{"compound": "As₆Ga₇P", "space_group": "No. 160", "method": "r2SCAN", "lattice parameter a [Å]": 3.985, "cell parameter along the c axis [Å]": 68.32, "theoretical density [g/cm^3]": 5.134, "average nearest-neighbor distance ⟨dNN⟩ [Å]": 2.431}
{"compound": "tetragonal O₃PbTi", "system": "[110] axis strained uniaxially by -0.75%", "method": "r2SCAN", "lattice parameter a [Å]": 3.848, "theoretical density [g/cm^3]": 7.662, "average nearest-neighbor distance ⟨dNN⟩ [Å]": 1.990, "distance from lead to the closest atom in its first coordination shell [Å]": 2.491, "longest Pb bond length in the first coordination shell [Å]": 2.806, "average transverse strain [%]": 0.780, "experiment": "unstrained O3PbTi (P4mm): density 7.72 g/cm³ (ceramic); unstrained O3PbTi (tetragonal, P4mm): a = 3.905, c = 4.152 Å (298 K)"}
{"compound": "CdGaSbTe", "space_group": "No. 160", "method": "r2SCAN", "lattice parameter a [Å]": 4.445, "cell parameter along the c axis [Å]": 22.34, "theoretical density [g/cm^3]": 5.624, "average nearest-neighbor distance ⟨dNN⟩ [Å]": 2.708, "distance from tellurium to the closest atom in its first coordination shell [Å]": 2.675, "longest Te bond length in the first coordination shell [Å]": 2.819}
{"compound": "AgCu₈", "space_group": "No. 139", "system": "biaxially strained by +2.4% in the (001) plane", "method": "r2SCAN", "lattice parameter a [Å]": 2.708, "cell parameter along the c axis [Å]": 29.99, "theoretical density [g/cm^3]": 9.308, "average nearest-neighbor distance ⟨dNN⟩ [Å]": 2.512, "distance from silver to the closest atom in its first coordination shell [Å]": 2.708, "longest Ag bond length in the first coordination shell [Å]": 2.724}
{"compound": "MgS₂SeZn₂", "space_group": "No. 119", "method": "PBEsol", "lattice parameter a [Å]": 3.922, "cell parameter along the c axis [Å]": 16.67, "theoretical density [g/cm^3]": 3.861, "average nearest-neighbor distance ⟨dNN⟩ [Å]": 2.375}
{"compound": "NiV₂", "space_group": "No. 69", "system": "biaxially strained by -1% in the (010) plane", "method": "r2SCAN", "lattice parameter a [Å]": 3.205, "b-axis length [Å]": 3.884, "cell parameter along the c axis [Å]": 11.59, "theoretical density [g/cm^3]": 7.391, "average nearest-neighbor distance ⟨dNN⟩ [Å]": 2.467, "distance from vanadium to the closest atom in its first coordination shell [Å]": 2.467}
{"compound": "SiBr2Cl", "space_group": "C2/m", "system": "at 0.5 GPa", "method": "HSE06+D3", "lattice parameter a [Å]": 6.400, "b-axis length [Å]": 11.47, "cell parameter along the c axis [Å]": 7.338, "theoretical density [g/cm^3]": 2.858, "average nearest-neighbor distance ⟨dNN⟩ [Å]": 2.111, "distance from chlorine to the closest atom in its first coordination shell [Å]": 2.030}
{"compound": "C₂GeSi", "space_group": "No. 187", "system": "[1-100] axis strained uniaxially by +0.5%", "method": "r²SCAN+D3(BJ)", "lattice parameter a [Å]": 3.157, "cell parameter along the c axis [Å]": 6.990, "theoretical density [g/cm^3]": 3.444, "average nearest-neighbor distance ⟨dNN⟩ [Å]": 1.819, "distance from silicon to the closest atom in its first coordination shell [Å]": 1.819, "longest Si bond length in the first coordination shell [Å]": 1.823}
{"compound": "CsYSnCl6", "space_group": "P312", "method": "r2SCAN", "lattice parameter a [Å]": 7.240, "cell parameter along the c axis [Å]": 7.518, "theoretical density [g/cm^3]": 2.692, "average nearest-neighbor distance ⟨dNN⟩ [Å]": 2.767, "distance from chlorine to the closest atom in its first coordination shell [Å]": 2.650, "longest Cl bond length in the first coordination shell [Å]": 2.843}
{"compound": "β-MgAgSb", "space_group": "P4/nmm", "method": "r2SCAN", "lattice parameter a [Å]": 4.392, "cell parameter along the c axis [Å]": 6.901, "theoretical density [g/cm^3]": 6.334, "average nearest-neighbor distance ⟨dNN⟩ [Å]": 2.892}
{"compound": "BiCsNa₂", "space_group": "No. 59", "method": "r2SCAN", "lattice parameter a [Å]": 5.502, "b-axis length [Å]": 7.721, "cell parameter along the c axis [Å]": 7.758, "theoretical density [g/cm^3]": 3.908, "average nearest-neighbor distance ⟨dNN⟩ [Å]": 3.443}
{"compound": "CdS", "space_group": "No. 136", "system": "[110] axis strained uniaxially by -2.4%", "method": "r2SCAN", "lattice parameter a [Å]": 7.066, "cell parameter along the c axis [Å]": 4.236, "theoretical density [g/cm^3]": 4.540, "average nearest-neighbor distance ⟨dNN⟩ [Å]": 2.511, "distance from sulfur to the closest atom in its first coordination shell [Å]": 2.506, "longest S bond length in the first coordination shell [Å]": 2.580, "experiment": "unstrained CdS (hexagonal, P63mc): density 4.82 g/cm³ (298 K)"}
{"compound": "Y2AgAuTe", "space_group": "P-6m2", "system": "at 6 GPa", "method": "PBEsol", "lattice parameter a [Å]": 4.466, "cell parameter along the c axis [Å]": 6.896, "theoretical density [g/cm^3]": 8.506, "average nearest-neighbor distance ⟨dNN⟩ [Å]": 2.885, "distance from tellurium to the closest atom in its first coordination shell [Å]": 3.140, "longest Te bond length in the first coordination shell [Å]": 3.448}
{"compound": "HfO₄Sr₂", "space_group": "No. 55", "system": "biaxially strained by -3% in the (001) plane", "method": "HSE06", "lattice parameter a [Å]": 5.853, "b-axis length [Å]": 9.962, "cell parameter along the c axis [Å]": 3.411, "theoretical density [g/cm^3]": 6.975, "average nearest-neighbor distance ⟨dNN⟩ [Å]": 2.187, "distance from oxygen to the closest atom in its first coordination shell [Å]": 2.030}
{"compound": "monoclinic Ag₂CO₃", "system": "biaxially strained by -0.75% in the (010) plane", "method": "r2SCAN", "lattice parameter a [Å]": 3.156, "b-axis length [Å]": 9.706, "cell parameter along the c axis [Å]": 4.866, "theoretical density [g/cm^3]": 6.155, "average nearest-neighbor distance ⟨dNN⟩ [Å]": 1.596, "distance from oxygen to the closest atom in its first coordination shell [Å]": 1.283, "experiment": "Ag2CO3 (P21/m): a = 4.852, b = 9.553, c = 3.255 Å (diffraction structure refinement, on the paper's own axes); unstrained Ag2CO3 (monoclinic, P21/m): density 6.077 g/cm³ (293 K)"}
{"compound": "AsMg₂P₃Sn₂", "space_group": "No. 5", "method": "HSE06", "lattice parameter a [Å]": 13.01, "b-axis length [Å]": 5.926, "cell parameter along the c axis [Å]": 5.962, "theoretical density [g/cm^3]": 3.683, "average nearest-neighbor distance ⟨dNN⟩ [Å]": 2.534, "interaxial angle β in the conventional cell [°]": 117.1}
{"compound": "In₂Se₅", "space_group": "No. 87", "method": "r2SCAN", "lattice parameter a [Å]": 7.474, "cell parameter along the c axis [Å]": 7.043, "theoretical density [g/cm^3]": 5.272, "average nearest-neighbor distance ⟨dNN⟩ [Å]": 2.635, "average bond length from Se to its 3 closest atoms [Å]": 2.650}
{"compound": "AuGe₂P₄Si", "space_group": "No. 42", "method": "r2SCAN", "remark": "doubtful: the cell's symmetry or starting geometry may have kept it from a lower structure", "lattice parameter a [Å]": 7.908, "b-axis length [Å]": 7.938, "cell parameter along the c axis [Å]": 10.34, "avg. NN distance at the Au site (4 neighbors) [Å]": 2.427}
{"compound": "K₂O₅S₂", "space_group": "No. 11", "system": "biaxially strained by -1.5% in the (001) plane", "method": "HSE06", "lattice parameter a [Å]": 6.889, "b-axis length [Å]": 6.102, "cell parameter along the c axis [Å]": 7.872, "theoretical density [g/cm^3]": 2.268, "average nearest-neighbor distance ⟨dNN⟩ [Å]": 1.758, "distance from potassium to the closest atom in its first coordination shell [Å]": 2.688, "experiment": "K2O5S2 (P21/m): a = 6.921, b = 6.16, c = 7.537 Å (single crystal, 298 K, single-crystal X-ray diffraction, on the paper's own axes); unstrained K2O5S2 (K0_1 type, P21/m): density 2.34 g/cm³"}
{"compound": "ScSbSe3", "space_group": "P21/m", "method": "r²SCAN+D3(BJ)", "lattice parameter a [Å]": 6.997, "b-axis length [Å]": 3.885, "cell parameter along the c axis [Å]": 9.638, "theoretical density [g/cm^3]": 5.117, "average nearest-neighbor distance ⟨dNN⟩ [Å]": 2.674, "interaxial angle β in the conventional cell [°]": 90.02}
{"compound": "GeSi", "space_group": "No. 156", "method": "r2SCAN", "lattice parameter a [Å]": 3.914, "cell parameter along the c axis [Å]": 16.05, "theoretical density [g/cm^3]": 3.925, "average nearest-neighbor distance ⟨dNN⟩ [Å]": 2.399, "distance from silicon to the closest atom in its first coordination shell [Å]": 2.398, "longest Si bond length in the first coordination shell [Å]": 2.417}
{"compound": "AlB₂N₃", "space_group": "No. 156", "system": "pressurized to 4.5 GPa", "method": "r2SCAN", "lattice parameter a [Å]": 2.737, "cell parameter along the c axis [Å]": 6.735, "theoretical density [g/cm^3]": 3.443, "average nearest-neighbor distance ⟨dNN⟩ [Å]": 1.586, "distance from boron to the closest atom in its first coordination shell [Å]": 1.517, "longest B bond length in the first coordination shell [Å]": 1.667}
{"compound": "BaMoO4", "space_group": "P21/m", "method": "HSE06", "lattice parameter a [Å]": 4.763, "b-axis length [Å]": 5.910, "cell parameter along the c axis [Å]": 7.596, "theoretical density [g/cm^3]": 4.641, "average nearest-neighbor distance ⟨dNN⟩ [Å]": 1.893, "interaxial angle β in the conventional cell [°]": 95.84, "experiment": "BaMoO4 (scheelite, I41/a): density 4.975 g/cm³"}
{"compound": "MgSe₄SiTl₂", "space_group": "No. 121", "method": "HSE06", "lattice parameter a [Å]": 8.150, "cell parameter along the c axis [Å]": 6.565, "theoretical density [g/cm^3]": 5.918, "average nearest-neighbor distance ⟨dNN⟩ [Å]": 2.579, "distance from selenium to the closest atom in its first coordination shell [Å]": 2.293, "longest Se bond length in the first coordination shell [Å]": 2.293}
{"compound": "AlLaNiPt", "space_group": "No. 160", "method": "r2SCAN", "lattice parameter a [Å]": 4.261, "cell parameter along the c axis [Å]": 15.15, "theoretical density [g/cm^3]": 8.778, "average nearest-neighbor distance ⟨dNN⟩ [Å]": 2.641}
{"compound": "Al3PAs2", "space_group": "P3m1", "system": "at 1.5 GPa", "method": "r2SCAN", "lattice parameter a [Å]": 3.941, "cell parameter along the c axis [Å]": 9.657, "theoretical density [g/cm^3]": 3.346, "average nearest-neighbor distance ⟨dNN⟩ [Å]": 2.398, "distance from phosphorus to the closest atom in its first coordination shell [Å]": 2.359, "longest P bond length in the first coordination shell [Å]": 2.392}
{"compound": "CaSn2", "space_group": "P-3m1", "method": "PBEsol", "lattice parameter a [Å]": 4.474, "cell parameter along the c axis [Å]": 5.079, "theoretical density [g/cm^3]": 5.233, "average nearest-neighbor distance ⟨dNN⟩ [Å]": 2.993, "average bond length from Ca to its 6 closest atoms [Å]": 3.203}
{"compound": "CGe₂Sn", "space_group": "No. 160", "system": "biaxially strained by +2% in the (0001) plane", "method": "r2SCAN", "lattice parameter a [Å]": 3.857, "cell parameter along the c axis [Å]": 18.65, "theoretical density [g/cm^3]": 5.723, "average nearest-neighbor distance ⟨dNN⟩ [Å]": 2.182, "distance from germanium to the closest atom in its first coordination shell [Å]": 1.999, "longest Ge bond length in the first coordination shell [Å]": 2.642}
{"compound": "WSi", "space_group": "P213", "method": "r2SCAN", "lattice parameter a [Å]": 4.860, "theoretical density [g/cm^3]": 12.26, "average nearest-neighbor distance ⟨dNN⟩ [Å]": 2.432}
{"compound": "HfLa₂O₇Zr", "space_group": "No. 8", "method": "r2SCAN", "lattice parameter a [Å]": 7.156, "b-axis length [Å]": 10.07, "cell parameter along the c axis [Å]": 5.637, "theoretical density [g/cm^3]": 5.487, "average nearest-neighbor distance ⟨dNN⟩ [Å]": 2.050, "interaxial angle β in the conventional cell [°]": 100.7}
{"compound": "LiScSe₄Zn₂", "space_group": "No. 121", "system": "pressurized to 1 GPa", "method": "r2SCAN", "lattice parameter a [Å]": 5.709, "cell parameter along the c axis [Å]": 11.71, "theoretical density [g/cm^3]": 4.340, "average nearest-neighbor distance ⟨dNN⟩ [Å]": 2.475, "distance from lithium to the closest atom in its first coordination shell [Å]": 2.503, "longest Li bond length in the first coordination shell [Å]": 2.503}
{"compound": "CdP₂Si", "space_group": "No. 122", "method": "r2SCAN", "lattice parameter a [Å]": 5.694, "cell parameter along the c axis [Å]": 10.48, "theoretical density [g/cm^3]": 3.957, "average nearest-neighbor distance ⟨dNN⟩ [Å]": 2.334, "average bond length from Cd to its 4 closest atoms [Å]": 2.567, "experiment": "a = 5.678, c = 10.431 Å (chalcopyrite, 298 K), density 4 g/cm³ (chalcopyrite)"}